{"compound": "rhombohedral Ni3PbSn", "space_group": "R-3m, rhombohedral", "method": "GGA-PBE", "length of lattice vector a [Å]": 5.311, "cell length c [Å]": 20.24}
{"compound": "tetragonal Nb5Ge3", "space_group": "I4/mcm, tetragonal", "system": "(001) plane strained biaxially by +2%", "method": "r²SCAN", "length of lattice vector a [Å]": 6.816, "cell length c [Å]": 11.84, "mass density [g/cm^3]": 8.239, "mean distance to the closest neighbouring atom [Å]": 2.655, "minimum distance from Nb to its nearest neighbors [Å]": 2.649, "distance from Nb to its farthest first-shell neighbor [Å]": 3.226, "experimental value": "unstrained Nb5Ge3 (W5Si3 type, I4/mcm): density = 8.55 g/cm³ (X-ray density); unstrained Nb5Ge3 (α, Mo5Si3 type, I4/mcm): a = 10.148, c = 5.152 Å"}
{"compound": "trigonal In2AlSbAs2", "space_group": "P3m1, trigonal", "system": "(0001) plane strained biaxially by -0.8%", "method": "GGA-PBEsol", "length of lattice vector a [Å]": 4.276, "cell length c [Å]": 10.64, "mass density [g/cm^3]": 5.205, "mean distance to the closest neighbouring atom [Å]": 2.577, "minimum distance from As to its nearest neighbors [Å]": 2.455, "distance from As to its farthest first-shell neighbor [Å]": 2.633}
{"compound": "orthorhombic PtNiGeSi", "space_group": "Pmn21, orthorhombic", "system": "-1.6% uniaxial strain parallel to [001]", "method": "GGA-PBEsol", "length of lattice vector a [Å]": 3.521, "b-axis lattice constant [Å]": 5.533, "cell length c [Å]": 5.755, "mass density [g/cm^3]": 10.50, "mean distance to the closest neighbouring atom [Å]": 2.394, "minimum distance from Ge to its nearest neighbors [Å]": 2.426}
{"compound": "orthorhombic Zr3N2O3", "space_group": "Cmc21, orthorhombic", "method": "r²SCAN", "length of lattice vector a [Å]": 3.967, "b-axis lattice constant [Å]": 10.75, "cell length c [Å]": 10.80, "mass density [g/cm^3]": 5.044, "mean distance to the closest neighbouring atom [Å]": 2.079, "minimum distance from N to its nearest neighbors [Å]": 2.049}
{"compound": "tetragonal Pb3CdSnS5", "space_group": "I4mm, tetragonal", "method": "GGA-PBEsol", "length of lattice vector a [Å]": 4.117, "cell length c [Å]": 28.73, "mass density [g/cm^3]": 6.909, "mean distance to the closest neighbouring atom [Å]": 2.730}
{"compound": "monoclinic Ni2CuAl5", "space_group": "Pm, monoclinic", "method": "GGA-PBEsol", "length of lattice vector a [Å]": 4.392, "b-axis lattice constant [Å]": 2.870, "cell length c [Å]": 8.684, "mass density [g/cm^3]": 4.947, "mean distance to the closest neighbouring atom [Å]": 2.473, "conventional unit cell angle β [°]": 104.4}
{"compound": "cubic AuInAl", "space_group": "F-43m, cubic", "method": "GGA-PBE", "length of lattice vector a [Å]": 6.367, "mass density [g/cm^3]": 8.717, "mean distance to the closest neighbouring atom [Å]": 2.757}
{"compound": "W2Te3S", "system": "sheet", "method": "GGA-PBEsol", "length of lattice vector a [Å]": 3.400, "b-axis lattice constant [Å]": 5.869, "mean distance to the closest neighbouring atom [Å]": 2.552, "vertical distance between the top and bottom atoms [Å]": 3.753}
{"compound": "hexagonal Si3C2Ge", "space_group": "P63mc, hexagonal", "method": "rev-vdW-DF2", "length of lattice vector a [Å]": 3.028, "cell length c [Å]": 21.07, "mass density [g/cm^3]": 3.592, "mean distance to the closest neighbouring atom [Å]": 1.980}
{"compound": "Pb2SnI6", "space_group": "P3m1", "system": "+1.5% biaxial strain in the (0001) plane", "method": "rev-vdW-DF2", "length of lattice vector a [Å]": 4.605, "cell length c [Å]": 20.82, "mass density [g/cm^3]": 5.621, "mean distance to the closest neighbouring atom [Å]": 3.243, "minimum distance from Sn to its nearest neighbors [Å]": 3.220, "distance from Sn to its farthest first-shell neighbor [Å]": 3.220}
{"compound": "monoclinic CdZn3O4", "space_group": "Cm, monoclinic", "system": "-1% uniaxial strain parallel to [100]", "method": "GGA-PBE", "length of lattice vector a [Å]": 12.26, "b-axis lattice constant [Å]": 3.374, "cell length c [Å]": 5.858, "mass density [g/cm^3]": 5.750, "mean distance to the closest neighbouring atom [Å]": 2.024, "minimum distance from Zn to its nearest neighbors [Å]": 1.973}
{"compound": "orthorhombic Y3Fe3Ga8", "space_group": "Immm, orthorhombic", "method": "GGA-PBE", "length of lattice vector a [Å]": 4.236, "b-axis lattice constant [Å]": 9.250, "cell length c [Å]": 12.50}
{"compound": "tetragonal Ba4Hf3VO12", "space_group": "P4/mmm, tetragonal", "method": "PBE+U", "length of lattice vector a [Å]": 4.170, "cell length c [Å]": 16.44}
{"compound": "CoPdNi2Si8", "space_group": "Cm", "method": "r²SCAN", "length of lattice vector a [Å]": 12.78, "b-axis lattice constant [Å]": 3.826, "cell length c [Å]": 6.698, "mass density [g/cm^3]": 5.214, "mean distance to the closest neighbouring atom [Å]": 2.317, "conventional unit cell angle β [°]": 99.28}
{"compound": "body-centered cubic Mo", "method": "GGA-PBE", "length of lattice vector a [Å]": 3.163, "mass density [g/cm^3]": 10.07, "mean distance to the closest neighbouring atom [Å]": 2.739, "minimum distance from Mo to its nearest neighbors [Å]": 2.739, "distance from Mo to its farthest first-shell neighbor [Å]": 2.739, "experimental value": "a = 3.14 Å (bcc, 293 K), density = 10.2 g/cm³ (bc cubic, 293 K)"}
{"compound": "tetragonal CsBrF", "space_group": "I4/mmm, tetragonal", "system": "(001) plane strained biaxially by -1.5%", "method": "GGA-PBEsol", "length of lattice vector a [Å]": 4.214, "cell length c [Å]": 19.74, "mass density [g/cm^3]": 4.392, "mean distance to the closest neighbouring atom [Å]": 2.581, "minimum distance from F to its nearest neighbors [Å]": 2.431, "distance from F to its farthest first-shell neighbor [Å]": 2.431}
{"compound": "WC", "space_group": "P63mc", "system": "-1% biaxial strain in the (0001) plane", "method": "r²SCAN", "length of lattice vector a [Å]": 3.128, "cell length c [Å]": 11.88, "mass density [g/cm^3]": 12.92, "mean distance to the closest neighbouring atom [Å]": 1.998, "minimum distance from C to its nearest neighbors [Å]": 1.993, "distance from C to its farthest first-shell neighbor [Å]": 2.056, "experimental value": "unstrained WC (phase not stated): density = 15.6 g/cm³ (ceramic, hot-pressed, W2C second phase present, Archimedes water immersion)"}
{"compound": "cubic BaSrNb2O6", "space_group": "Fm-3m, cubic", "method": "GGA-PBE", "length of lattice vector a [Å]": 8.177, "mass density [g/cm^3]": 6.157, "mean distance to the closest neighbouring atom [Å]": 2.214, "minimum distance from Nb to its nearest neighbors [Å]": 2.044, "distance from Nb to its farthest first-shell neighbor [Å]": 2.044}
{"compound": "InAlPSb", "space_group": "P3m1", "method": "GGA-PBE", "length of lattice vector a [Å]": 4.254, "cell length c [Å]": 7.136, "mass density [g/cm^3]": 4.374, "mean distance to the closest neighbouring atom [Å]": 2.585, "minimum distance from P to its nearest neighbors [Å]": 2.534, "distance from P to its farthest first-shell neighbor [Å]": 2.583}
{"compound": "Hf2NbTi3C6", "space_group": "C2/m", "system": "-1.2% biaxial strain in the (001) plane", "method": "r²SCAN", "length of lattice vector a [Å]": 16.21, "b-axis lattice constant [Å]": 3.123, "cell length c [Å]": 5.472, "mass density [g/cm^3]": 8.436, "mean distance to the closest neighbouring atom [Å]": 2.192, "minimum distance from Ti to its nearest neighbors [Å]": 2.167}
{"compound": "trigonal Al6As5Sb", "space_group": "P3m1, trigonal", "method": "GGA-PBE", "length of lattice vector a [Å]": 4.111, "cell length c [Å]": 20.17, "mass density [g/cm^3]": 3.703, "mean distance to the closest neighbouring atom [Å]": 2.496, "minimum distance from As to its nearest neighbors [Å]": 2.480, "distance from As to its farthest first-shell neighbor [Å]": 2.506}
{"compound": "perovskite YCrO3", "system": "magnetic ordering: ferromagnetic", "method": "GGA-PBE", "length of lattice vector a [Å]": 5.582, "b-axis lattice constant [Å]": 7.592, "cell length c [Å]": 5.267, "mass density [g/cm^3]": 5.621, "mean distance to the closest neighbouring atom [Å]": 2.048, "experimental value": "YCrO3 (Pnma): density = 5780 kg/m³; YCrO3 (orthorhombic distorted perovskite, Pnma): a = 5.244, b = 5.524, c = 7.536 Å (ceramic, 300 K, Pbnm setting, powder XRD, on the paper's own axes)"}
{"compound": "Sn3SiO8", "space_group": "C2/m", "method": "r²SCAN", "length of lattice vector a [Å]": 9.118, "b-axis lattice constant [Å]": 6.165, "cell length c [Å]": 4.668, "mass density [g/cm^3]": 6.482, "mean distance to the closest neighbouring atom [Å]": 1.899, "conventional unit cell angle β [°]": 90.08}